Computed values

hexagonal ordered W$_{0.5}$Mo$_{0.5}$N [P-6m2, #187], -2% biaxial strain in the (0001) plane by PBE → calculated VBM–CBM gap 0.00 eV
trigonal MoS$_2$Se$_2$W [P3m1, #156], -3% biaxial strain in the (0001) plane by HSE06 → calculated VBM–CBM gap 1.28 eV; vs measured: MoS2Se2W (alloy, P63/mmc): optical gap = 1.74 eV (nanostructure, UV-Vis absorbance)
2H-AlP, +1% biaxial strain in the (0001) plane by HSE06@PBE → calculated VBM–CBM gap 2.65 eV; vs measured: unstrained AlP (zincblende, F-43m): band gap = 2.45 eV (298 K, indirect)
rhombohedral As$_2$BePb [R3m, #160], -1.2% uniaxial strain along [11-20] by PW91 → calculated VBM–CBM gap 0.00 eV
trigonal HfSSe [P3m1, #156] by rev-vdW-DF2 → calculated VBM–CBM gap 0.67 eV
rhombohedral BiO$_3$Sc [R3m, #160], at 5 GPa by AM05 → calculated VBM–CBM gap 2.76 eV
tetragonal NNb [I4$_1$md, #109] by PBEsol → calculated VBM–CBM gap 0.24 eV; vs measured: NNb (Fm-3m): band gap = 0 eV (a metal, no gap)
trigonal ordered WS$_{1.5}$Se$_{0.5}$ [P3m1, #156] by HSE06@PBE → calculated VBM–CBM gap 1.40 eV
triclinic GeO$_8$Si$_2$Ti [P-1, #2] by PBEsol → calculated VBM–CBM gap 1.70 eV
h-O$_3$W [P6/mmm, #191], at 20 GPa by PBE0@PBE → calculated VBM–CBM gap 2.95 eV; vs measured: O3W (hexagonal, P6/mmm): band gap = 2.74 eV (nanostructure, UV-vis diffuse reflectance)
Pb2HfTiO6 [R3m] by HSEsol → calculated VBM–CBM gap 3.99 eV
orthorhombic O$_8$SiZr$_3$ [Pmmm, #47] by PBEsol → calculated VBM–CBM gap 1.43 eV
tetragonal BiMgSSb [P4/nmm, #129], at 3 GPa by PBEsol → calculated VBM–CBM gap 0.00 eV
rhombohedral CGeSi$_2$ [R3m, #160], -0.75% uniaxial strain along [11-20] by revPBE → calculated VBM–CBM gap 0.00 eV
trigonal Hg$_3$S$_5$SeZn$_3$ [P3m1, #156], +2% biaxial strain in the (0001) plane, other dimensions held by HSE06 → calculated VBM–CBM gap 0.64 eV
hexagonal BiC$_2$Nb [P6$_3$mc, #186], at 1 GPa by PBE+D3(BJ) → calculated VBM–CBM gap 0.26 eV
orthorhombic Ga$_2$InSb$_3$ [Imm2, #44], at 1 GPa by TPSS (remark: doubtful: so small a gap may close between the k-points) → calculated VBM–CBM gap 0.10 eV
orthorhombic barium calcium titanium oxide (BaCaTi₂O₆) [Imm2, No. 44], -3% axial strain in the [100] direction by PBE → calculated VBM–CBM gap 2.43 eV
tetragonal Ge$_2$Ta [I4/mmm, #139] by LDA → calculated VBM–CBM gap 0.00 eV; vs measured: Ge2Ta (phase not stated): band gap = 0 eV (metallic, no gap)
monoclinic IrNa$_4$O$_6$Ru [C2, #5], at 6 GPa by PBE0@PBE → calculated VBM–CBM gap 1.68 eV
cubic perovskite HfO$_3$Pb by HSE06 → calculated VBM–CBM gap 3.53 eV; vs measured: HfO3Pb (perovskite, Pbam): band gap = 3.4 eV (optical measurement)
rhombohedral AuRhSn$_2$Zr$_2$ [R3m, #160] by GW (G₀W₀@PBE) → calculated VBM–CBM gap 1.20 eV
K4CdAs2 [R-3m] by PBEsol → calculated VBM–CBM gap 0.64 eV
rhombohedral GaO$_3$Sc [R-3, #148], +1.5% uniaxial strain along [11-20], other dimensions held by PBEsol → calculated VBM–CBM gap 4.20 eV